First-principles data

With DD-PBE0, we obtain for Al2SSe2 (space group Imm2) (on the lattice of Ga2SSe2) a theoretical E_g^dir of 3.634 eV. Calculations on orthorhombic Fr2CuAgTiSe4 (space group C222) with DFT (PBEsol) yield a K_0 of 29 GPa. Calculations on Ta3In (space group P63/mmc) with r2SCAN meta-GGA yield a ρ_calc of 14.50 g/cm^3, a mean nearest-neighbour distance of 2.885 angstrom, a lattice parameter a of 5.995 angstrom, a c of 4.839 angstrom and an average distance from the Ta site to its 12 nearest neighbors of 2.978 angstrom. Calculations on RbKS5 (space group Cm) with EV93 yield a mean clamped-ion dielectric constant of 3.295 and a directionally averaged long-wavelength refractive index of 1.815. Calculations on Mg2ScCu (space group F-43m) (on the lattice of Mg2ScPd) with AM05+SOC yield a mean density of states in a window of roughly ±0.2 eV centred on E_F of 0.618 states/eV per atom and a mean carrier speed at the Fermi energy of 3.852 10⁵ m/s. Calculations on monoclinic Cu2CdSiO4 (space group C2/m) with HSE06 hybrid DFT yield an aggregate shear-wave velocity V_S of 2.942 km/s and a Debye temperature (elastic) of 434.3 K. Experimentally, La2MnNiO6 (cation-ordered double perovskite, P21/c) has a saturation moment per atom of 0.45 μB (powder, 5 K, magnetometry). With HISS, we obtain for rhombohedral La2MnNiO6 (space group R-3) a net spin moment of 0.50 μ_B/atom. Calculations on RbNa2Bi (space group Fm-3m) with DFT-LDA yield a V/N of 29.6 Å^3/atom. With r2SCAN meta-GGA, we obtain for tetragonal ordered Mg0.2Hg0.8Se0.8Te0.2 (space group I-4m2) (biaxial ε_∥ = +2.4%, (001) plane) a lattice parameter a of 4.529 angstrom, a c of 29.51 angstrom, a ρ_calc of 6.969 g/cm^3, a mean nearest-neighbour distance of 2.683 angstrom, a minimum first-shell distance around Se of 2.602 angstrom and a d_max from Se to its first coordination shell of 2.705 angstrom. With r2SCAN meta-GGA, we obtain for orthorhombic ordered Mg0.2Zn0.8S0.6Te0.4 (space group Imm2) a theoretical bandgap energy of 1.50 eV. With r2SCAN meta-GGA, we obtain for ZrScRh10 (space group C2/m) (-1.5% uniaxial strain along [100]) a mean density of states in a window of roughly ±0.4 eV centred on E_F of 1.070 states/eV per atom, an E_strained − E_unstrained of 2.196 meV/atom and a uniaxial stress (tension positive) of -3.302 GPa. With DFT (PBEsol), we obtain for CaYS2 (space group R-3m) a room-temperature resistivity of 19.6 micro-ohm cm. Calculations on rhombohedral GeAs2Te4 (space group R-3m) (ε = -3.6% along [1-100], all other strain components zero) with CAM-B3LYP yield a theoretical bandgap energy of 1.65 eV. With HSE06 hybrid DFT, we obtain for Cu2HgPbTe4 (space group I-42m) a mean density of states in a window of roughly ±0.4 eV centred on E_F of 0.122 states/eV per atom. As measured, Ag2ZnGeS4 (phase not stated) has a formation enthalpy of -448.9 kJ/mol (298.15 K, from equilibrium with GeS, Ge and ZnS, extrapolated from about 500 K, EMF of galvanic cells). Calculations on kesterite Ag2ZnGeS4 (space group I-4) with HSE06 hybrid DFT (remark: doubtful: it includes the strain energy of another functional's geometry) yield an enthalpy of formation of -0.50 eV/atom. With HSEsol+SOC, we obtain for B19 MoIr a mean density of states in a window of roughly ±0.2 eV centred on E_F of 0.523 states/eV per atom and a mean carrier speed at the Fermi energy of 6.375 10⁵ m/s. Calculations on tetragonal NbVSi (space group P4/nmm) with DFT (PBEsol) yield a lowest optical phonon frequency at Γ (imaginary shown as negative) of 146.1 cm⁻¹, a phonon-limited in-plane resistivity ρ_ab at room temperature of 22.35 micro-ohm cm, an e-ph resistivity at room temperature (I ∥ c) of 22.47 micro-ohm cm, a λ_e-ph of 0.362 and an electron mean free path at room temperature of 6.231 nm. With optPBE-vdW, we obtain for rhombohedral SnSe2 (space group R3m) (remark: without LO-TO splitting) a top zone-centre optical mode of 185 cm⁻¹. Calculations on tetragonal Cu2HgTiS4 (space group I-42m) with N12 (remark: without LO-TO splitting) yield a top zone-centre optical mode of 412 cm⁻¹. Calculations on tetragonal Zr4PdZn (space group P4/mmm) with BLYP yield a theoretical bandgap energy of 0.00 eV. With PET-OMAD-S (machine-learned potential), we obtain for Zr4Mo4Al3Ga (space group Amm2) an enthalpy of formation of -0.29 eV/atom. Calculations on orthorhombic B3AlSb3As (space group Amm2) (at a pressure of 1.5 GPa) with OFR2 yield a V/N of 19.2 Å^3/atom. With PET-OMAD-S (machine-learned potential), we obtain for orthorhombic Y2PdSi (space group Amm2) a Voigt–Reuss–Hill shear modulus of 37.95 GPa, an isotropic Young's modulus in the Voigt–Reuss–Hill (VRH) scheme of 98.92 GPa, a Voigt-Reuss-Hill Poisson ratio ν_VRH of 0.303, a polycrystalline longitudinal sound velocity of 4.759 km/s, an aggregate shear-wave velocity V_S of 2.528 km/s and a Debye temperature (elastic) of 300.9 K. Experiment gives ZrPtGe (Pnma) a volume of 16.91 Å³/atom (295 K, diffraction). With DFT (PBEsol), we obtain for hexagonal ZrPtGe (space group P63mc) a V/N of 17.5 Å^3/atom. With r2SCAN+SOC, we obtain for orthorhombic Sc2ZrN (space group Immm) a theoretical bandgap energy of 0.00 eV. Calculations on hexagonal IrPd (space group P-6m2) with revTPSS yield a theoretical bandgap energy of 0.00 eV. With HSE12s, we obtain for SiGeTe2I2 (space group P-1) (remark: doubtful: it includes the strain energy of another functional's geometry) a formation energy referenced to the C2/m phases of SiTeI and GeTeI of -0.672 meV/atom. With Stillinger-Weber (force field), we obtain for orthorhombic ordered Cd0.4Zn0.6S0.4Se0.6 (space group Imm2) (ε_[010] = -1.5%, uniaxial) a V/N of 23.3 Å^3/atom. Calculations on tetragonal Al6P5As (space group P-4m2) (ε_[001] = -1.6%, uniaxial) with DFT (PBEsol) (remark: without LO-TO splitting) yield a top zone-centre optical mode of 470 cm⁻¹. With r2SCAN meta-GGA, we obtain for trigonal YGa4AlAs6 (space group P3m1) (remark: without LO-TO splitting) a top zone-centre optical mode of 362 cm⁻¹. Calculations on Mg2AuCu (space group Fm-3m) with HSEsol+SOC yield a mean density of states in a window of roughly ±0.2 eV centred on E_F of 0.238 states/eV per atom and a mean carrier speed at the Fermi energy of 13.51 10⁵ m/s. With r2SCAN+D3(BJ), we obtain for monoclinic V3GaO8 (space group Cm) a largest on-site spin moment of 0.769 μ_B.